crystal & symmetry & case & theory & remark & volume per atom [A^3/atom] & measured \\
\hline
NbInPb & Cmcm & - & BEEF-vdW & - & 22.8 & - \\
YB₂ & Cmcm, no. 63 & - & N12 & - & 13.1 & YB2 (P6/mmm): volume 12.12 Å³/atom (diffraction) \\
BaGa & R-3m, no. 166 & -1.5% axial strain in the [11-20] direction & PET-OMat-S (machine-learned potential) & - & 39.8 & - \\
MgZn2O3 & I-4m2 & -2% biaxial strain in the (001) plane & MS1 & - & 11.9 & - \\
VFeF₆ & R-3, no. 148 & (0001) plane strained biaxially by +2% & DFT (PBEsol) & - & 14.2 & - \\
InGa₃PSb₃ & P3m1, no. 156 & - & PET-OMat-S (machine-learned potential) & - & 29.3 & - \\
Na2BaSiS4 & I-42m & - & r2SCAN meta-GGA & - & 24.6 & - \\
FeSi-type RuGe & - & -3% axial strain in the [001] direction & WC & - & 14.3 & - \\
Pb₄GeSn₃ & Amm2, no. 38 & - & r2SCAN+rVV10 & - & 36.2 & - \\
L21 TaCo₂Al & - & -2.25% axial strain in the [110] direction & SevenNet-0 (machine-learned potential) & - & 13.2 & - \\
Fe₂Pd₃Zn & P4/mmm, no. 123 & - & DFT-LDA & - & 13.0 & - \\
Cu2Ag & P-3m1 & - & MS-PBEl & - & 13.4 & - \\
Zr₄C₂SbP & P-6m2, no. 187 & - & HISS & - & 16.6 & - \\
Cs3KLi4O4 & P1 & - & r2SCAN meta-GGA & - & 25.0 & - \\
Ba₂CaO₃ & Immm, no. 71 & - & DFT (PBEsol) & - & 18.2 & - \\
Rh₄Co & I4/m, no. 87 & - & HSE06 hybrid DFT & - & 13.5 & - \\
cubic antiperovskite Mg₃NAs & - & at a pressure of 2.5 GPa & vdW-DF & - & 15.5 & - \\
Zn₂SSe & P-4m2, no. 115 & at a pressure of 3 GPa & HSE06 hybrid DFT & - & 20.7 & - \\
Ru4Al3In9 & P1 & - & SevenNet-l3i5 (machine-learned potential) & - & 21.5 & - \\
KTaO₃ & Pm-3m, no. 221 & - & r2SCAN meta-GGA & - & 12.8 & volume 12.69 Å³/atom (298 K, diffraction) \\
wurtzite BeTe & - & - & PET-MAD-S 1.6 (machine-learned potential) & - & 22.7 & - \\
HfAuGa & P-6m2, no. 187 & - & HSE06 hybrid DFT & doubtful: it relaxed to a cell whose proportions differ from the given one's by over 8% & 18.2 & - \\
KBaSb & F-43m & - & r2SCAN meta-GGA & - & 46.7 & - \\
AlGaSSe₂ & Cc, no. 9 & - & r2SCAN meta-GGA & - & 27.5 & - \\